| Compound | Symmetry | experimental value | Method | Result |
|---|---|---|---|---|
| Cu2GaNiY | Imm2 | - | r2SCAN | plasma frequency 5.49 eV; rms Fermi velocity 5.74 ×10⁵ m/s; resistivity times mean free path 10.0 ×10⁻¹⁶ Ω m²; lowest plasma frequency 3.83 eV; highest plasma frequency 6.23 eV; resistivity times mean free path along best axis 7.69 ×10⁻¹⁶ Ω m² |
| Np3Te4 | I-43d | volume = 29.71 Å³/atom (diffraction) | r²SCAN+rVV10 | volume 30.1 Å³/atom |
| CaScNi2Ga | Imm2 | - | r2SCAN | states at the Fermi level 0.74 per eV per atom |
| Au2SrY | P4/mmm | - | r2SCAN | colour CIELAB (L*) 69; colour CIELAB (a*) 13; colour CIELAB (b*) 10; colour CIELAB (C*) 16 |
| As2GaNa2 | C2/m | - | r2SCAN | calculated band gap 0.00 eV |
| Ca2GeP2 | P2_1/c | - | r²SCAN + spin-orbit coupling | valence spin splitting 0.00 meV; valence spin splitting coefficient α 0.00 eV Å; conduction spin splitting 0.00 meV; conduction spin splitting coefficient α 0.00 eV Å |
| TiNbB4 | Immm | - | r2SCAN | quadrupole coupling size (Nb) 28.9 MHz; highest NQR line (Nb) 4.79 MHz; field gradient Vzz (B) 0.17 ×10²¹ V/m²; field gradient's asymmetry (B) 0.14; quadrupole coupling size (B) 0.167 MHz; highest NQR line (B) 0.084 MHz |
| Cu7GeZn4 | P-1 | - | r2SCAN | states at the Fermi level 0.24 per eV per atom |
| LaCuS2 | P21/c | - | HSE06 | calculated band gap 2.19 eV |
| SrRuO3 | Cmmm | - | r2SCAN | states at the Fermi level per eV per atom of its element (Sr 4d) 0.032; states at the Fermi level per eV per atom of its element (Ru 4d) 0.90; states at the Fermi level per eV per atom of its element (O 2p) 0.13 |
| Bi4O11Ru2 | P-1 | - | r2SCAN | net moment 0.00 μB/atom |
| Sc3Au2Zn | P-3m1 | - | r2SCAN | interband ε2 (3 eV) 9.0; interband ε2 (5 eV) 7.3 |
| Br8Cd2Tc | C2/m | - | r²SCAN+rVV10 | mean electron mass 16.00 m_e |
| BiCaNa | P-62m | - | r²SCAN + spin-orbit coupling | valence spin splitting 0.00 meV; conduction spin splitting 0.00 meV |
| YCu5S4 | Immm | - | HSE06 | calculated least direct gap 1.36 eV; calculated band gap with spin-orbit coupling 1.34 eV |
| F2NaTl | P4/nmm | - | r²SCAN+rVV10 | mean electron mass 0.63 m_e |
| Ca2MgO3 | Immm | - | r2SCAN | distance to the next valence band 0.00 eV |
| FrPt2Se3 | R-3m | - | r²SCAN+rVV10 | mean Bader charge (Fr) 0.81 e; mean Bader charge (Pt) 0.01 e; mean Bader charge (Se) -0.27 e |
| BaRh2Si2 | Fddd | - | r2SCAN | nearest neighbours (Rh–Si) 2.34 Å; nearest neighbours (Ba–Si) 3.45 Å |
| PtGeS4 | P2/m | - | r²SCAN+rVV10 | electrons per atom (filled shells, Pt 5d) 8.2; band centre from the valence band top (filled shells, Pt 5d) -4.20 eV; electrons per atom (filled shells, Ge 4s) 1.3; band centre from the valence band top (filled shells, Ge 4s) -9.21 eV; electrons per atom (filled shells, Ge 4p) 2.2; electrons per atom (filled shells, S 3p) 4.4 |
| CoGe2IrNb2 | Pm | - | r²SCAN shifted to the HSE06 gap | calculated onset above band gap 0.51 eV; onset of direct absorption at 10 per μm 2.29 eV; direct absorption at 589 nm 3.0 per μm; efficiency of an ideal solar cell 0.5 μm thick by direct absorption 19.0 % |
| OS2Yb2 | P2_1/c | - | r2SCAN | electrons per atom (filled shells, S 3p) 4.6; band centre from the Fermi level (filled shells, S 3p) -1.96 eV |
| Mn2PdPt | I4/mmm | - | r2SCAN | calculated band gap with spin-orbit coupling 0.00 eV |
| CMgSc3 | P6_3/mmc | - | r2SCAN | absorption of a small sphere in water (400 to 700 nm) 22 μm²/μm³; absorption of a small sphere in water (700 to 1350 nm) 8.0 μm²/μm³ |